DFT results

proustite (silver thioarsenite), ε_biax = -2.4% in the (0001) plane / r²SCAN / volume per atom: 21.6 Å³/atom; vs observed: unstrained Ag3AsS3 (R3c): volume = 21.03 Å³/atom (300 K, diffraction)
Mg3SeTe2 [I-4m2] / LDA / elastic Debye temperature θ_D: 203.5 K
YSc2InN4 [P2/m], +2.25% biaxial strain in the (001) plane / PBEsol / calculated smallest valence-to-conduction band gap at the same k-point: 0.658 eV
ordered W0.6Mo0.4Si2 [C2/m] / PET-OMat-S (machine-learned potential) / VRH shear modulus G: 160.0 GPa / polycrystalline Young's modulus (Hill): 382.8 GPa / Poisson's ratio ν_H in the Hill approximation: 0.196 / v_L (polycrystal): 7.135 km s⁻¹ / transverse acoustic velocity v_T in polycrystalline form: 4.386 km s⁻¹ / elastic Debye temperature θ_D: 603.2 K
Ti3PtSi4 [Pm], -2% uniaxial strain along [001] / PET-OMat-S (machine-learned potential) / volume per atom: 14.9 Å³/atom
hafnium germanate [Cmmm] / PET-OMat-S (machine-learned potential) / lowest optical phonon frequency at Γ (imaginary shown as negative): 113.2 cm-1
SnGe2O6 [C2], ordered P1 structure with 33% unlike-atom pairs / PBEsol / calculated electronic band gap: 2.54 eV
hafnium mononitride [Fm-3m], using the TiN cell parameters / PBE (remark: without LO-TO splitting) / top zone-centre optical mode: 691 cm-1